Computed values

α-cristobalite SiO₂, (001) slab, t_film = 7.1 Å; PW91; theoretical lowest direct bandgap 3.492 eV [experiment: bulk SiO2 (P42/mnm): optical gap = 8.75 eV (single crystal, 290 K, optical absorption threshold)]
trigonal Li₅Na (space group P3̄m1, trigonal); DFT-PBEsol; electronic density of states near the Fermi level (within about 0.4 eV) 0.480 states/eV per atom; orientationally averaged unscreened plasma frequency 6.022 eV; in-plane Drude plasma frequency 6.246 eV; intraband plasma energy for polarisation parallel to the c axis 5.547 eV; product of resistivity and electron mean free path, averaged over directions 11.30 10⁻¹⁶ Ω m²; basal-plane ρλ 10.61 10⁻¹⁶ Ω m²
cubic TlLi₃Te₃ (space group Pm3̄m, cubic), mercury substituting for thallium, 1 in every 4 substituted; DFT-r2SCAN (remark: doubtful); substitutional energy 0.29 eV
rhombohedral HgMgTe₂ (space group R3m, rhombohedral), (112̄0) slab, t_film = 6.9 Å; DFT (LDA); ionisation energy 5.45 eV
orthorhombic AlGa₃PAs₃ (space group Amm2, orthorhombic), neutral interstitial arsenic, supercell size: 32 atoms, reference: pure elements; DFT (LDA) (remark: doubtful: it includes the strain energy of another functional's geometry); formation energy E_f 2.78 eV
B2 RhFe, (110) slab, t_film = 12.8 Å; DFT-PBE; γ_surf 1.91 J/m2
tetragonal CuOsZr₂ (space group P4/mmm, tetragonal); MACE-MPA-0 (machine-learned potential); enthalpy of formation -0.33 eV atom⁻¹
monoclinic PbSO₃ (space group P2₁/m, monoclinic), (010) slab, t_film = 8.1 Å; PBE+rVV10L; electron affinity χ 3.47 eV
monoclinic Nb₄Ta₂CN₂ (space group C2, monoclinic); PET-OMat-S (machine-learned potential); bulk modulus 244 GPa
laitakarite (Bi4Se3) (space group R-3m), neutral C interstitial, 28-atom cell, Se-rich; PBE+D3; formation energy E_f 4.12 eV
zincblende InSb (space group F4̄3m, cubic), neutral interstitial lithium atom, 32-atom supercell, Sb-rich conditions; SevenNet-0 (machine-learned potential); formation energy E_f -0.60 eV
cubic Zr₃HfC₄ (space group Pm3̄m, cubic), neutral zirconium on the hafnium site, supercell size: 32 atoms, reference: pure elements; DFT-r2SCAN; formation energy E_f 0.12 eV
trigonal Al₃CuPt (space group P3m1, trigonal), neutral aluminum on the platinum site, supercell size: 30 atoms, reference: pure elements; DFT-PBE; formation energy E_f 3.68 eV
chalcopyrite MgSiAs₂, tin substituting for silicon, 1 in every 8 substituted; DFT (LDA); theoretical widest DOS gap near the Fermi level EF 1.207 eV; theoretical E_gap (HOMO-LUMO) 1.207 eV [experiment: undoped MgSiAs2 (I-42d): band gap = 1.83 eV]
cubic AgSe (space group F4̄3m, cubic); DFT-PBE (remark: doubtful: it includes the strain energy of another functional's geometry); enthalpy of formation 0.10 eV atom⁻¹
monoclinic Al₃In₂As₅ (space group C2, monoclinic); PBE+D3(BJ); me* 0.07 m₀
Ge5Si7 (space group Cm), neutral Si vacancy (site 6 of 7), 36-atom cell, Si-rich; PET-OMat-S (machine-learned potential); formation energy E_f 2.79 eV
orthorhombic MgSiN₂, (010) slab, t_film = 9.7 Å; PBE0@PBE; theoretical band gap Eg 4.96 eV [experiment: bulk MgSiN2 (Pna21): band gap = 5.6 eV (X-ray emission and absorption)]
tetragonal Ni₂B (space group I4/mcm, tetragonal), copper substituting for nickel, 1 in every 16 substituted; DFT-PBEsol; substitutional energy 0.58 eV
hexagonal MoWTe₄ (space group P6̄m2, hexagonal), indium substituting for molybdenum, 1 in every 4 substituted; DFT-PBE (remark: doubtful: it includes the strain energy of another functional's geometry); substitutional energy 2.26 eV
rhombohedral Sb₂SeTe₂ (space group R3m, rhombohedral), 2D sheet, 2-layer; DFT-HSE06; theoretical band gap Eg 0.57 eV [experiment: bulk Sb2SeTe2 (alloy, R-3m): band gap = 0.42 eV (98 K, FTIR)]
orthorhombic Sb₂Se₃ (space group Pnma, orthorhombic); PBE+D3(BJ); atomic volume 26.4 A^3/atom [experiment: volume = 27.09 Å³/atom (diffraction)]
monoclinic SnGeSi₁₄ (space group Cm, monoclinic); PET-OMat-S (machine-learned potential); Hill shear modulus 54.12 GPa; Young's modulus E in the Hill approximation 132.2 GPa; maximum zone-centre phonon frequency ω_max of the modelled cell 486.4 cm⁻¹; GeSi₇–SnSi₇ mixing energy (Pm endmembers as reference) 2.509 meV/atom; ν_VRH 0.222; empirically estimated Vickers hardness 8.172 GPa
YCI, bromine substituting for iodine in a sheet, 1 in every 8 substituted; DFT-PBE; electronic density of states near the Fermi level (within about 0.4 eV) 0.237 states/eV per atom
tetragonal MoTaN (space group P4/nmm, tetragonal), (100) slab, t_film = 4.6 Å; DFT-PBEsol; γ_surf 3.42 J/m2
orthorhombic Ni₂GeSi (space group Pmn2₁, orthorhombic), (010) slab, t_film = 10.5 Å; DFT (LDA); workfunction 4.66 eV
face-centered cubic Rh, (311) slab, t_film = 4.6 Å; DFT-PBEsol; γ_surf 2.91 J/m2
GaAlAsSb (space group Cm); DFT-PBE (remark: without LO-TO splitting); ω_max(Γ) 335 cm⁻¹
rhombohedral InScO₃ (space group R3c, rhombohedral), neutral oxygen monovacancy, supercell size: 40 atoms, reference: pure elements; DFT-r2SCAN; formation energy E_f 4.97 eV
hexagonal MoNbSe₄ (space group P6̄m2, hexagonal), neutral niobium monovacancy, supercell size: 24 atoms, reference: pure elements; MACE-MPA-0 (machine-learned potential) (remark: doubtful: it includes the strain energy of another functional's geometry); formation energy E_f 4.19 eV
TiSe2, Sb substituting for Ti in a sheet, under +3% of biaxial strain in its plane, 25% Sb; DFT-PBEsol; electronic density of states near the Fermi level (within about 0.4 eV) 0.370 states/eV per atom
Ga2NP (space group P3m1), neutral Ga-on-P antisite, 36-atom cell; DFT-PBEsol; electronic density of states near the Fermi level (within about 0.4 eV) 0.093 states/eV per atom